Calculations on a neutral Se monovacancy in beta-InSe (under -4.5% of biaxial strain in the (0001) plane, 32-atom cell) with PBE+D3(BJ) yield an average outward movement of the atoms coordinating the defect site of -0.270 Å and a maximum atomic displacement in the host lattice of 0.279 Å.
Calculations on the (0001) surface of InGaO3 (R-3) (14.3 Å film) with PBE0@PBE yield an ionization energy of 7.82 eV.
Calculations on trigonal ordered In0.5Ga0.5S0.25Se0.75 (P3m1) with r2SCAN+D3(BJ) yield a calculated largest energy gap near the Fermi level of 0.988 eV and a calculated electronic gap between occupied and empty levels of 0.988 eV.
With PW91, we obtain for the (10-10) facet of hexagonal ordered Ge0.75Si0.25 (P63mc) (13.9 Å film, hydrogen-capped) a calculated smallest direct gap of 0.625 eV.
With DFT (PBEsol), we obtain for a neutral S vacancy in trigonal S (P3121) (24-atom cell, from the pure elements) a formation energy of 1.17 eV.
With PBE+D3(BJ), we obtain for a 2D form of monoclinic Hf2I3P3 (Pm) (1 layer) (remark: doubtful) a work function Φ of 4.19 eV.
With PET-OMAD-S (machine-learned potential), we obtain for tetragonal ordered Pt2Si0.75Ge0.25 (P4/mmm) a Hill shear modulus of 53.26 GPa, a Young's modulus E in the Hill approximation of 147.4 GPa, a highest zone-center phonon frequency of the computed cell of 404.1 1/cm, a Poisson's ratio (Voigt–Reuss–Hill average) of 0.384, a polycrystalline longitudinal sound velocity of 4.295 km s⁻¹ and an aggregate shear-wave velocity V_S of 1.867 km s⁻¹.
With PBE+D3(BJ), we obtain for a 2D form of 4H-S2Sn (P63mc) (1 layer) a cleaving energy of 0.31 J/m².
Calculations on triclinic ordered Ge0.5Sn0.25Si0.25O2 (P1) with DFT (PBEsol) (remark: doubtful) yield a m_h* (harmonic average over directions) of 7.180 m₀.
Calculations on Zn substituting for Cr in CrF3 (R-3c) (1 in 8) with PBE0 yield a calculated largest energy gap near the Fermi level of 3.717 eV, a calculated electronic gap between occupied and empty levels of 0.000 eV, a total spin moment per cell of 20 Bohr magnetons and a largest local magnetic moment (spin contribution) of 2.866 Bohr magnetons.
Calculations on scheelite-type LuO4V with DFT (PBEsol) yield an E_f of -3.05 eV per atom.
With DFT (r2SCAN), we obtain for Au substituting for Cd in rocksalt CdS (Fm-3m) (1 in 16) an energy of substitution of 2.09 eV.
With DFT (r2SCAN), we obtain for trigonal Si2Sn (P3m1) a lattice parameter a of 4.098 Å and a c-axis lattice parameter of 20.37 Å.
With HSE06@PBE, we obtain for a 2D form of 3R-S2W (2 layers) (remark: doubtful) an ionization energy of 5.41 eV. Experimentally, S2W (R3m) has an ionisation energy of 5.74 eV (film, 1 layer).
With DFT (r2SCAN), we obtain for the neutral B self-interstitial in rhombohedral As2B5P3 (R3m) (40-atom cell) a maximum atomic displacement in the host lattice of 0.775 Å.
With DFT (PBEsol), we obtain for a (100) slab of Cl4H2Mg3 (about 7 Å thick (on the ordered crystal's own axes), with F for the outermost Cl) an electron affinity of 2.02 eV.
With EAM (force field), we obtain for hexagonal AgCo (P-6m2) a Hill shear modulus of 45.85 GPa, a Young's modulus E in the Hill approximation of 124.3 GPa, a C11 of 225.9 GPa, a C12 of 130.1 GPa, a C13 of 95.93 GPa and a C33 of 202.2 GPa.
With PW91, we obtain for Sn substituting for Zn in Li3Zn (Fm-3m) (1 in 8) a density of states within about 0.4 eV of the Fermi energy of 0.406 states/eV per atom.
With DFT (PBEsol), we obtain for the (110) facet of tetragonal ordered PbSe0.5Te0.5 (P4mm) (12.7 Å film) a specific surface energy of 0.20 J/m².
With optB88-vdW, we obtain for S substituting for N in rhombohedral CNZr2 (R-3m) (1 in 7) a density of states within about 0.4 eV of the Fermi energy of 0.266 states/eV per atom.
Calculations on the (010) facet of monoclinic BS3Tl (P21/c) (17.6 Å film) with HSE06@PBE yield a calculated smallest direct gap of 2.959 eV.
With DFT (PBE), we obtain for L12 Fe3Ni (Pm-3m) a magnetic moment per atom of 1.50 μB/atom.
With r2SCAN+D3(BJ), we obtain for a 2D form of tetragonal F4Pb (I4/mmm) (3 layers) a cleaving energy of 0.39 J/m².
With DFT (PBE), we obtain for LaLu5Sc2O12 (Cm) (remark: doubtful: it includes the strain energy of another functional's geometry) an E_f of -3.42 eV per atom.
Calculations on the neutral O self-interstitial in rhombohedral NiO (R-3m) (28-atom cell) with PW91 yield a calculated largest energy gap near the Fermi level of 0.717 eV and a calculated electronic gap between occupied and empty levels of 0.717 eV. In the lab, undoped NiO (R-3m) shows a band gap of 4.0 eV (powder, O K-edge x-ray emission and absorption).
With PW91, we obtain for tetragonal ordered Li2Se0.5S0.5 (P4/mmm) (remark: doubtful: it includes the strain energy of another functional's geometry) a mixing enthalpy with respect to Fm-3m Li2Se and Fm-3m Li2S of 6.655 meV atom⁻¹.
Calculations on N substituting for O (next to 1 W) in K2TiWO6 (Amm2) (1 in 18) with DFT (PBEsol) (remark: doubtful) yield a density of states within about 0.4 eV of the Fermi energy of 0.149 states/eV per atom.
With DFT (PBEsol), we obtain for rhombohedral FeNi (R-3m) a density of states within about 0.2 eV of the Fermi energy of 0.916 states/eV per atom, an average electron speed at the Fermi level of 3.409 10⁵ m/s, a spin polarization near E_F of -61.14 % and a largest local magnetic moment (spin contribution) of 2.533 Bohr magnetons. Experiment gives Fe0.5Ni0.5 (alloy, Fm-3m) an ordered moment of 2.6 μB (for Fe, neutron diffraction and magnetometry).
Calculations on rhombohedral C3NTi4 (R-3m) with DFT (PBE) yield a lattice parameter a of 3.050 Å, a c-axis lattice parameter of 29.85 Å, a mass density of 5.003 g/cm^3, a mean nearest-neighbor separation of 2.139 Å and a shortest interatomic contact of 2.123 Å.
Calculations on tetragonal ordered Sr0.5Ca0.5Zr0.5Ti0.5O3 (I-4) with DFT (PBE) yield an E_f of -3.21 eV per atom.
Calculations on a neutral Pt-on-Ru antisite in Ru2Pt (Immm) (27-atom cell, Pt-rich) with PET-OMat-S (machine-learned potential) yield a formation energy of -0.10 eV.
With DFT-LDA, we obtain for a 2D form of β-BrHfN (2 layers) a cleaving energy of 0.16 J/m².